First-principles data

trigonal PtTaS2Se2 (space group P-3m1) was studied in revPBE, where its DOS near E_F (about ±0.2 eV) equals 0.338 states/eV per atom.
A sheet of FeClI was studied in DFT-PBEsol, where its DOS near E_F (about ±0.2 eV) equals 0.904 states/eV per atom, its spin polarization near E_F equals -91.20 % and its largest local magnetic moment (spin contribution) equals 3.410 μ_B.
cubic SnAuMgLi (space group F-43m) was studied in PW91, where its DOS near E_F (about ±0.2 eV) equals 0.185 states/eV per atom and its average band velocity magnitude at E_F equals 8.626 10⁵ m/s.
Within DFT-PBE, tetragonal Mn2CsP2 (space group I4/mmm) is found to have a DOS near E_F (about ±0.2 eV) of 0.656 states/eV per atom, a spin polarization near E_F of -68.03 % and a largest local magnetic moment (spin contribution) of 1.877 μ_B. As measured, Mn2CsP2 (I4/mmm) has an ordered moment of 2.94 μB (for Mn, 3.5 K, neutron powder diffraction).
hexagonal ZnNiLa (space group P-62m) was studied in DFT-PBEsol, where its DOS near E_F (about ±0.2 eV) equals 0.716 states/eV per atom.
AuCu3-type Pt3Y was studied in DFT-PBE, where its DOS near E_F (about ±0.2 eV) equals 0.690 states/eV per atom and its average band velocity magnitude at E_F equals 3.999 10⁵ m/s.
Within DFT (LDA), orthorhombic NbTi2CN2 (space group Imm2) (on the lattice of Ti2HfCN2) is found to have a DOS near E_F (about ±0.2 eV) of 0.386 states/eV per atom.
Within AM05, AlB2-type ZrB2 (space group P6/mmm) (-2.4% biaxial strain in the (0001) plane) is found to have a DOS near E_F (about ±0.2 eV) of 0.095 states/eV per atom, an energy relative to the unstrained structure of 21.47 meV atom⁻¹ and a mean biaxial stress (tension positive) of -14.82 GPa.
rhombohedral Sb (space group R-3m) was studied in DFT-PBE (remark: doubtful), where its DOS near E_F (about ±0.2 eV) equals 0.087 states/eV per atom.
monoclinic Cu5Pt (space group P2/m) (on the lattice of PtNi5) was studied in LDA (VWN), where its DOS near E_F (about ±0.2 eV) equals 0.334 states/eV per atom.
monoclinic Fe3Mn (space group C2/m) was studied in TPSS, where its DOS near E_F (about ±0.2 eV) equals 1.625 states/eV per atom and its average band velocity magnitude at E_F equals 2.921 10⁵ m/s.
AuZr2 (space group I4/mmm) was studied in DFT-PBEsol, where its DOS near E_F (about ±0.2 eV) equals 0.521 states/eV per atom and its average band velocity magnitude at E_F equals 4.385 10⁵ m/s.